Simulation summary

## Sr2SbSnAs in P-1, neutral Sr antisite on the Sb site, periodic cell with 30 atoms
HSE06 results
calculated width of the largest electronic gap close to EF: 0.508 eV
calculated HOMO-LUMO energy gap ΔEHL: 0.000 eV

## GaBAs2 in Fmm2
DSH results
calculated width of the largest electronic gap close to EF: 1.270 eV
calculated HOMO-LUMO energy gap ΔEHL: 1.270 eV

## Na2ThAs2 in P-3m1, neutral Na vacancy, 45-atom cell
r2SCAN+D4 results
calculated width of the largest electronic gap close to EF: 1.633 eV
calculated HOMO-LUMO energy gap ΔEHL: 0.000 eV

## HP3-silicon disulfide
HSE06 results
calculated width of the largest electronic gap close to EF: 4.246 eV
calculated HOMO-LUMO energy gap ΔEHL: 4.246 eV

## RhIrB2O6 in R-3
TPSSh results
calculated width of the largest electronic gap close to EF: 2.406 eV
calculated HOMO-LUMO energy gap ΔEHL: 2.406 eV

## Ba3Sc2Cu2O5S2 in I4/mmm, neutral vacant O site (site 1 of 2), periodic cell with 28 atoms
r2SCAN+rVV10 results
calculated width of the largest electronic gap close to EF: 0.501 eV
calculated HOMO-LUMO energy gap ΔEHL: 0.501 eV
experiment: undoped Ba3Sc2Cu2O5S2 (I4/mmm): band gap = 3.24 eV (powder, diffuse reflectance)

## Mg2Cd3ZnSe6 in Cm, neutral vacant Mg site (site 2 of 2), periodic cell with 36 atoms
r2SCAN+D4 results
remark: doubtful: the moment doesn't fit the electron count, so bands are partly filled on this k-mesh
calculated width of the largest electronic gap close to EF: 1.736 eV
calculated HOMO-LUMO energy gap ΔEHL: 0.000 eV

## LaInF6 in Fm-3m, F-site S, 1/24 substitution
WC results
calculated width of the largest electronic gap close to EF: 2.998 eV
calculated HOMO-LUMO energy gap ΔEHL: 0.797 eV